First-principles data

- HZn2PO5 [P-1]: PBEsol unit cell dimension a 5.503 angstrom, b lattice parameter 5.673 angstrom, lattice constant c 6.518 angstrom, ρ 4.156 g/cm³, mean distance to the closest neighbouring atom 1.518 angstrom, average distance from P to its 4 nearest neighbors 1.553 angstrom; vs experiment: a = 5.554, b = 5.699, c = 6.473 Å (powder X-ray diffraction, on the paper's own axes), density 4.12 g/cm³ (tarbuttite, single crystal, yellowish natural crystals)
- IrNi2Cu [Pmmm], (110) surface, 4.2 Å film: PBE electronic density of states near the Fermi level (within about 0.2 eV) 1.788 states/eV per atom
- Ti2PbBaO6 [I4mm], neutral lithium interstitial, 30-atom cell, μi = μi(pure element): MACE-MPA-0 (machine-learned potential) (remark: doubtful: it relaxed to a cell whose proportions differ from the given one's by over 8%) energy of formation -0.61 eV
- Al2InSb3 [P3m1], (11-20) facet, 8.8-Å-thick slab: PBE CBM depth below vacuum 4.03 eV
- Co2MoB4 [Immm]: PET-MAD-S 1.6 (machine-learned potential) V/N 8.0 Å^3/atom; vs experiment: volume 8.34 Å³/atom (diffraction)
- HfTi2C3 [P-3m1], neutral Ti vacancy, 24-atom cell, from the pure elements: PBE energy of formation 8.95 eV
- AsSbSe3 [Pnma], silicon substituting for antimony, 1 in every 8 substituted: rVV10 unit cell dimension a 12.66 angstrom, b lattice parameter 3.912 angstrom, lattice constant c 10.97 angstrom, ⟨d⟩ from the doped site to its 5 NNs 2.687 angstrom, per-atom volume change ΔV/V0 -0.643 %
- SnCu3 [Pmmn]: PBEsol V/N 14.0 Å^3/atom; vs experiment: volume 14.05 Å³/atom (diffraction)
- Si2GeSn [Pmm2], neutral Sn interstitial, 32-atom cell, from the pure elements: r²SCAN+rVV10 (remark: doubtful: it includes the strain energy of another functional's geometry) energy of formation 4.01 eV
- C15 Ni2Lu: PBE electronic density of states near the Fermi level (within about 0.4 eV) 0.751 states/eV per atom
- ordered Hf0.2Ti0.8N [Immm], (001) facet, 22.9-Å-thick slab: PBE work function 3.02 eV
- SnGe2SeTe2 [Cm], (010) surface, 8.3 Å film: PBEsol CBM depth below vacuum 4.10 eV
- ordered Ga0.5Al0.5BN2 [Cm]: PBE0@PBE computed VBM–CBM gap 6.07 eV
- Nb2AsP [Imm2]: PBEsol Voigt–Reuss–Hill shear modulus 108.0 GPa, isotropic Young's modulus in the Voigt–Reuss–Hill (VRH) scheme 272.4 GPa, Poisson's ratio from the Hill-averaged bulk and shear moduli 0.262, aggregate compressional wave velocity VP 6.715 km s⁻¹, aggregate shear-wave velocity VS 3.815 km s⁻¹, θD from elastic constants 497.8 K
- PdPtGeSi [Pmc21]: PBE electronic density of states near the Fermi level (within about 0.4 eV) 0.280 states/eV per atom
- BeGeAs2 [R3m]: PBE+D3(BJ) (remark: doubtful: it includes the strain energy of another functional's geometry) E_f -0.08 eV atom⁻¹
- PbLiOI [C2/m], (010) facet, 6.1-Å-thick slab: HSE06@PBE CBM depth below vacuum 2.60 eV
- 2H-WSe2, tantalum substituting for tungsten, biaxial ε∥ = +0.8% on (0001), 25% Ta: LDA (remark: doubtful) total spin moment per cell 0.221 μB, maximum site-projected spin moment 0.102 μB
- tetragonal MgH2, (001) facet, 9.0-Å-thick slab: r2SCAN (remark: doubtful: it includes the strain energy of another functional's geometry) surface energy per unit area 0.80 J m-2
- InScY2Ba4Se10 [Cm]: r2SCAN E_f -2.08 eV atom⁻¹
- ordered Sr0.5Ca0.5 [P4/mmm]: WC (remark: doubtful: it includes the strain energy of another functional's geometry) alloy formation energy referenced to the Fm-3m phases of calcium and strontium 15.64 meV atom⁻¹
- ordered CdS0.4Se0.4Te0.2 [I-4m2], (100) facet, 8.6-Å-thick slab: r2SCAN ionisation energy 5.65 eV
- AsP3 [R-3m]: r²SCAN+D3(BJ) V/N 17.6 Å^3/atom
- MgSiN2 [P3m1], sulfur substituting for nitrogen (3-fold site), 1 in every 18 substituted: PBEsol ΔE_sub 2.04 eV
- Hf3S4Se2, sheet: revPBE CBM depth below vacuum 4.93 eV
- Li4NF [I41/a]: r2SCAN computed largest gap near EF 2.705 eV, computed electronic gap between occupied and empty levels 2.705 eV
- Nb4InC3 [P63/mmc], Zr substituting for Nb (6-fold site), 12.5% Zr: PBE electronic density of states near the Fermi level (within about 0.4 eV) 0.258 states/eV per atom
- B20 RuGe, (001) facet, 12.2-Å-thick slab: TPSS work function 4.50 eV
- Sn2CuAg5 [Pm], antimony substituting for tin (site 2 of 2), 1 in every 8 substituted: PET-OMAD-S (machine-learned potential) ΔE_sub 0.29 eV
- Fe2Se3O9 [P63/m], neutral Fe-on-Se antisite, 28-atom cell: HSE06 (remark: not the ground state) computed largest gap near EF 2.604 eV, computed electronic gap between occupied and empty levels 2.604 eV, total spin moment per cell 22 μB, maximum site-projected spin moment 4.228 μB
- WMoN [Imma]: PBEsol unit cell dimension a 4.173 angstrom, b lattice parameter 4.218 angstrom, lattice constant c 8.149 angstrom, ρ 13.60 g/cm³, mean distance to the closest neighbouring atom 2.102 angstrom, shortest interatomic distance 2.096 angstrom
- Rh [Fm-3m], neutral N interstitial, 27-atom cell, from the pure elements: PBEsol energy of formation 1.63 eV